First-principles data

Crystal; Symmetry; System; Method; Remark; Result; experiment
Zn2MgSe3; P3m1, no. 156; pressure: 2 GPa; rev-vdW-DF2; -; calculated band gap 1.43 eV; -
BiNiSbTe4; -; freestanding sheet; DFT (PBEsol); doubtful; work function 4.25 eV; -
ZnO; -; sheet; HSE06@PBE; -; ionization energy 6.01 eV; -
In2AlAsBi2; P3m1, no. 156; pressure: 2 GPa; DFT (PBE); -; density of states within about 0.2 eV of the Fermi level 0.078 states/eV per atom; -
Al3GaO6; R3, no. 146; uniaxial strain ε = +2% along [11-20]; HSE06@PBE; -; calculated smallest direct gap 6.497 eV; Al3GaO6 (alloy, R-3c): band gap 7.88 eV (film, XPS energy-loss onset)
Ag3Pd2; P4/mmm, no. 123; -; EAM (force field); -; volume 16.3 Å³ per atom; -
PbMg3F8; Pm-3m, no. 221; -; BLYP; -; calculated smallest direct gap 5.101 eV; -
Co2Sr11Si10; C2/m, no. 12; -; DFT (PBE); -; magnetic moment 0.00 μB per atom; -
CrCa4O6; C2/c, no. 15; -; PBE+U; -; "lattice constant a 9.163 Å; lattice constant b 9.244 Å; lattice constant c 6.589 Å; β of the conventional cell 90.90 °"; -
V2SSe3; P-3m1, no. 164; -; r2SCAN meta-GGA; -; magnetic moment 0.31 μB per atom; -
Ti7ZrSi8; Amm2, no. 38; under biaxial strain of -0.8% in the (100) plane; DFT (PBEsol); -; volume 14.6 Å³ per atom; -
Na6O2BrI; P4/mmm, no. 123; -; SevenNet-0 (machine-learned potential); -; "shear modulus (Hill average) 22.17 GPa; Young's modulus (Hill average) 55.14 GPa; elastic constant C11 67.20 GPa; elastic constant C12 20.63 GPa; elastic constant C13 20.19 GPa; elastic constant C33 65.84 GPa"; -
Ba2SeI2; Ibam, no. 72; -; optB86b-vdW; doubtful; hole mass (harmonic mean over directions) 1.977 m_e; -
Ti4CoIr3Sb4; P-43m; -; DFT-LDA; -; volume 17.9 Å³ per atom; -
Ru4GeSi; P-6m2, no. 187; pressure: 6 GPa; DFT (PBEsol); -; density of states within about 0.2 eV of the Fermi level 1.400 states/eV per atom; -
AlGaInN3; Cc, no. 9; -; DFT (PBE); -; volume 12.7 Å³ per atom; -
MnPtLi2F7; Imma, no. 74; -; PBE+U; -; formation energy -2.43 eV per atom; -
Mg4SSe2Te; P3m1; -; DFT (PBE); without LO-TO splitting; highest zone-center phonon 350 cm⁻¹; -
LiCu3O2; R-3m; -; r2SCAN+D4; -; hole mass (harmonic mean over directions) 0.553 m_e; -
Ag2AuRuLu4; R-3m, no. 166; -; vdW-DF-cx; -; calculated band gap 0.00 eV; -
NiIrSi2; Pm, no. 6; -; DFT (PBEsol); -; "density 9.698 g/cm³; mean distance to the nearest neighbour 2.331 Å; lattice constant a 7.860 Å; lattice constant b 3.420 Å; lattice constant c 7.872 Å; β of the conventional cell 96.31 °"; -
c-BP; -; uniaxial strain ε = -1% along [111]; DFT (PBE); -; calculated band gap 1.14 eV; unstrained BP (zinc blende, F-43m): band gap 2.0 eV
YIn3Sc4N8; Pm, no. 6; under biaxial strain of -1.6% in the (001) plane; DFT (PBEsol); doubtful; electron effective mass 0.40 electron masses; -
NbTaV4Ti2Si8; Amm2, no. 38; uniaxial strain ε = -1.6% along [100]; DFT (PBEsol); -; "longest distance from Ta to its first shell of neighbours 3.106 Å; mean transverse strain 0.736 %"; -
SbCl3; P63, no. 173; -; HSE06 hybrid DFT; -; calculated smallest direct gap 4.202 eV; -
ZrNb5C6; C2/m; -; r2SCAN meta-GGA; -; formation energy -0.77 eV per atom; -
ScIn2N3; Cmc21; +0.5% uniaxial strain along [001]; HSE06 hybrid DFT; -; calculated smallest direct gap 2.697 eV; -
SnMg2GeO6; R3, no. 146; -; DFT (PBE); doubtful: the result may have an error that comes from the set-up or the analysis; mean distance from the Mg site to its first shell of neighbours 2.104 Å; -
TiZrSn2O6; P4mm, no. 99; -; r2SCAN meta-GGA; -; hole mass (harmonic mean over directions) 0.514 m_e; -
Hg2CoHf3Y3; Amm2, no. 38; -; RPBE; doubtful: it includes the strain energy of another functional's geometry; formation energy -0.08 eV per atom; -
Al8Ni4Th; I4/mmm, no. 139; -; DFT (PBEsol); -; bulk modulus 135 GPa; -
Ti12BCSi4; P-62m, no. 189; -; DFT (PBE); -; "lattice constant a 6.758 Å; lattice constant c 6.579 Å; density 4.528 g/cm³; mean distance to the nearest neighbour 2.479 Å; shortest distance from Si to its first shell of neighbours 2.637 Å; longest distance from Si to its first shell of neighbours 2.646 Å"; -